PBEsol run on Zn2Sn3O8 (space group P63mc), -3% biaxial strain in the (0001) plane finished: calculated band gap = 1.53 eV
PBE0 run on ordered GaP0.5As0.5 (space group P3m1) finished: calculated band gap = 2.19 eV [lab value: GaP0.5As0.5 (alloy, F-43m): band gap = 2.0 eV (300 K)]
LDA run on La3TiAl2O9 (space group Cmmm), +1.6% biaxial strain in the (001) plane finished: calculated band gap = 0.00 eV
HSE06@PBE run on K4AgAuBi2 (space group C2/m), +1% biaxial strain in the (100) plane, other dimensions held finished: calculated band gap = 1.36 eV
PW91 run on ordered Ge0.625Si0.375 (space group P3m1) finished: calculated band gap = 0.28 eV
LDA run on YScGe (space group I4/mmm) finished: calculated band gap = 0.00 eV
HSE06 run on Cd3Mg3SSe5 (space group P3m1) finished: calculated band gap = 2.34 eV
HSE06 run on TiS2, sheet finished: calculated band gap = 0.55 eV
GW (G0W0 from PBE) run on ScGa2AlN4 (space group P-42m), at 8 GPa finished: calculated band gap = 3.96 eV
r2SCAN run on SnGe5Se6 (space group Pm), +1% biaxial strain in the (001) plane finished: calculated band gap = 0.18 eV
GW (G0W0 from PBEsol) run on Ti2N2O (space group Cmc21) finished: calculated band gap = 3.47 eV
rev-vdW-DF2 run on PtMoSe2Te2 (space group Pm) finished: calculated band gap = 0.00 eV